DFT results

formula  space group  system  method  remark  volume [Å3/atom]  observed
In2Ga5P3As4  R3m  -  PBEsol  -  23  -
Sn$_{2}$YAg  P4/mmm, tetragonal  -  LDA  -  22  -
Al2PSb  P-4m2  -2% biaxial strain in the (110) plane  MACE-MPA-0 (machine-learned potential)  -  24  -
RbGaGeBr6  P312  -  SCAN+rVV10  -  34  -
hexagonal InFeO3  P63/mmc  at 3 GPa  optPBE-vdW  not the ground state; doubtful  11  InFeO3 (P63/mmc) at ambient pressure: volume 11.67 Å³/atom (296 K, diffraction)
InZn$_{2}$Hf$_{3}$  P4/mmm, tetragonal  -  PBEsol  -  18  -
La3Zn2Si  Cmmm  -  BEEF-vdW  -  27  -
In$_{3}$Na  I4/mmm, tetragonal  -  AM05  -  25  -